DFT results

According to DFT-PBE, CuGaRbAs2 (P-4m2) (pressure: 4 GPa) has a mean atomic volume of 24.9 Å³/atom. When Mo (Im-3m) is measured, the volume is 15.58 Å³/atom (diffraction). At the DFT-PBEsol level, bcc Mo shows a mean atomic volume of 15.3 Å³/atom. When unstrained MoB2 (P6/mmm) is measured, the volume is 8.14 Å³/atom (diffraction). At the DFT (r2SCAN) level, alpha-MoB2 (P6/mmm) (-1% biaxial strain in the (0001) plane) shows a mean atomic volume of 8.7 Å³/atom. At the DFT-PBE level, Mn3Y2Ge5 (Ibam) shows a mean atomic volume of 17.0 Å³/atom. According to MACE-MPA-0 (machine-learned potential), PbSc2SrO6 (P4/mmm) (pressure: 3 GPa) has a mean atomic volume of 13.8 Å³/atom. At the r²SCAN+SOC level, Pd4SiGe3 (P21/m) (at 12 GPa) shows a mean atomic volume of 14.7 Å³/atom. According to DFT (LDA), MgSiO2I2 (Pmm2) has a mean atomic volume of 18.4 Å³/atom. According to DFT-PBEsol, Al5P2As3 (R3m) has a mean atomic volume of 21.9 Å³/atom. At the LAK level, Sn2CSi (P-4m2) shows a mean atomic volume of 22.2 Å³/atom. At the DFT (r2SCAN) level, Ti4CN3 (Pmmm) shows a mean atomic volume of 9.6 Å³/atom. At the PET-MAD-S 1.6+D3(BJ) (machine-learned potential) level, AlGaO3 (R3m) (uniaxial strain ε = -3% along [1-100]) shows a mean atomic volume of 10.2 Å³/atom. According to PBE+U, CrCoCa3O6 (R-3c) has a mean atomic volume of 11.9 Å³/atom. According to r²SCAN+D3(BJ), CdNaSb (Pnma) (-1.2% (100) biaxial strain) has a mean atomic volume of 25.8 Å³/atom. At the DFT-PBEsol level, BaCsI3 (Pnma) shows a mean atomic volume of 48.3 Å³/atom. According to PBE+D3(BJ), GaZnHgSb2 (P2/m) has a mean atomic volume of 25.4 Å³/atom. According to PBEsol+U, GdTh (Pm-3m) (remark: not the ground state) has a mean atomic volume of 30.9 Å³/atom. At the PET-MAD-S 1.6 (machine-learned potential) level, Nb2Pb2O7 (Fd-3m) shows a mean atomic volume of 14.0 Å³/atom. At the PBE+D3 level, In2PAs (P3m1) shows a mean atomic volume of 27.2 Å³/atom. At the EAM (force field) level, TiW3 (P2/m) (+1.5% uniaxial strain along [001]) shows a mean atomic volume of 16.4 Å³/atom. According to SevenNet-0 (machine-learned potential), Ag3Li2F6 (C2/m) has a mean atomic volume of 13.0 Å³/atom. At the Stillinger-Weber (force field) level, Zn5S3Se2 (R3m) shows a mean atomic volume of 21.0 Å³/atom. According to DFT (r2SCAN), InKSTe (Pmm2) has a mean atomic volume of 36.9 Å³/atom. At the PET-MAD-S 1.6 (machine-learned potential) level, ZrMoSi (P-62m) (at 3 GPa) shows a mean atomic volume of 16.6 Å³/atom. At the PET-OMat-S (machine-learned potential) level, TaCu (Pm-3m) shows a mean atomic volume of 15.1 Å³/atom.